Simulation summary

Q: What does r2SCAN meta-GGA give for hafnium zirconium nitride (Hf4Zr4N) in P-3m1, trigonal?
A: The atomic volume is 20.5 Å³/atom.

Q: What does r²SCAN+rVV10 give for lithium indium iodide (LiInI) in P-1, triclinic?
A: The atomic volume is 28.5 Å³/atom.

Task: estimate the r2SCAN meta-GGA result for half-Heusler ScNiSb.
Answer: atomic volume 18.7 Å³/atom

Task: estimate the r2SCAN meta-GGA result for palladium aluminum oxide (PdAlO2) in R-3m, rhombohedral.
Answer: atomic volume 10.4 Å³/atom

Q: What does r²SCAN+rVV10 give for HgSnCl2 in P-3m1?
A: The atomic volume is 42.4 Å³/atom.

Experimentally, BaHgO2 (P6322) has a volume of 20.59 Å³/atom (diffraction).
Q: What does r2SCAN meta-GGA give for BaHgO2 in P6322?
A: The atomic volume is 21.2 Å³/atom.

Task: estimate the r2SCAN meta-GGA result for thallium copper oxide (TlCuO) in I-4m2, tetragonal.
Answer: atomic volume 19.0 Å³/atom

Task: estimate the r²SCAN+rVV10 result for InRhSe2Cl2 in P21/m, monoclinic.
Answer: atomic volume 23.7 Å³/atom

Experimentally, Cs2NaAlF6 (R-3m) has a volume of 16.46 Å³/atom (diffraction).
Q: What does r²SCAN+rVV10 give for hexagonal elpasolite Cs2NaAlF6 in R-3m?
A: The atomic volume is 15.9 Å³/atom.

Q: What does r2SCAN meta-GGA give for the Na-Ba-Tl compound NaBaTl7 in P-6m2, hexagonal?
A: The atomic volume is 30.8 Å³/atom.

Q: What does r2SCAN meta-GGA give for SrCd2O3 in R3m?
A: The atomic volume is 15.5 Å³/atom.

Q: What does HSE06 hybrid DFT give for lanthanum copper selenide (LaCu3Se3) in P-31m, trigonal?
A: The atomic volume is 21.5 Å³/atom.

When BaSnO3 (Pm-3m) is measured, the volume is 13.87 Å³/atom (diffraction).
Task: estimate the r²SCAN+rVV10 result for cubic BaSnO3 in Pm-3m, cubic.
Answer: atomic volume 14.0 Å³/atom

Task: estimate the r2SCAN meta-GGA result for SrCa3Pt in Amm2.
Answer: atomic volume 38.7 Å³/atom

Task: estimate the r2SCAN meta-GGA result for sodium lead fluoride (NaPbF3) in P63, hexagonal.
Answer: atomic volume 16.4 Å³/atom

Task: estimate the r2SCAN meta-GGA result for thallium tin antimonide (Tl2SnSb) in P4/nmm, tetragonal.
Answer: atomic volume 30.0 Å³/atom